First-principles data

Calculations on Cu2GeO4 (I41/a) with r2SCAN+U yield a computed Eg of 1.91 eV.
Calculations on CuZnAlSe3 (C2221) with HSE06 yield a computed Eg of 2.20 eV.
Calculations on olivine manganese(II) orthogermanate with HSE06 yield a computed Eg of 2.84 eV.
Calculations on Fe2GeO5 (Pbam) with r2SCAN+U yield a computed Eg of 2.69 eV.
With DD-r2SCANH, we obtain for calcium orthosilicate (Pc) a computed Eg of 6.13 eV.
Calculations on MoNi3As3 (Pbam) with r2SCAN+rVV10 yield a computed Eg of 0.00 eV.
With HSE06, we obtain for Li2TcI6 (P-31m) a computed Eg of 1.36 eV.
Calculations on SnGe2O5 (P-1) with r2SCAN+rVV10 yield a computed Eg of 2.37 eV.
With r2SCAN, we obtain for WVCr4S12 (Amm2) a computed Eg of 0.00 eV.
Calculations on calcium selenate (Ima2) with DD-r2SCANH with spin-orbit coupling yield a computed Eg of 6.15 eV.
With HSE06, we obtain for CuLi2SiO4 (C2/c) a computed Eg of 4.00 eV.
With HSE06, we obtain for CrSiTe3 (R-3) a computed Eg of 0.92 eV. Measurements on it find a band gap of 0.4 eV (layered rhombohedral R-3, single crystal, 300 K, UV-visible absorption).
Calculations on ZrRh4Ir (P4/mmm) with r2SCAN yield a computed Eg of 0.00 eV.
Calculations on YLaH4 (P4/mmm) with HSE06 yield a computed Eg of 0.00 eV.
Calculations on AsSe2 (P21) with HSE06 yield a computed Eg of 1.38 eV.
Calculations on MgBaS2 (I-42d) with r2SCANh yield a computed Eg of 3.94 eV.
Calculations on GaRhO2(SeO3) (P212121) (no spin) with r2SCAN+U+rVV10 yield a computed Eg of 1.42 eV.
Calculations on BaSiP2O8 (C2/m) with r2SCAN yield a computed Eg of 6.22 eV.
Calculations on MoMg3N4 (Pmn21) with HSE06 yield a computed Eg of 4.26 eV.
Calculations on phosphorus(V) oxide (Fdd2) with DD-RSH-CAM yield a computed Eg of 10.80 eV. As measured, P2O5 (amorphous) has an optical gap of 8.6 eV (UV absorption edge).
With r2SCAN+rVV10, we obtain for GeSiN2S (R-3m) a computed Eg of 0.64 eV.
With DD-r2SCANH, we obtain for grossular garnet Al2Ca3Si3O12 a computed Eg of 8.98 eV.
Calculations on Cr3NaSe5 (Cmcm) with HSE06 yield a computed Eg of 0.00 eV.
Calculations on V2O5 (F-43m) with GW (G₀W₀@r2SCAN) yield a computed Eg of 1.65 eV. In the lab, V2O5 (Pmmn) shows a band gap of 2.34 eV.
Calculations on alpha-BeH2 (Ibam) with r2SCANh yield a computed Eg of 6.72 eV.
With r2SCAN+rVV10, we obtain for ZrRhCoTe6 (Cm) a computed Eg of 0.00 eV.
Calculations on Co11Mn7C2 (P42/m) with r2SCAN yield a computed Eg of 0.00 eV.
Calculations on FeRuP3 (Pmn21) with r2SCAN+rVV10 yield a computed Eg of 0.00 eV.
With r2SCAN+U, we obtain for PdCuO2 (P42/mmc) a computed Eg of 1.20 eV.
Calculations on Cs4Mn3AsF15 (P4/nmm) with r2SCAN+U yield a computed Eg of 3.53 eV.
With HSE06, we obtain for NiLa3BSe7 (P63) a computed Eg of 2.07 eV.
With r2SCAN, we obtain for Mg4In2O8 (P21/c) a computed Eg of 2.50 eV.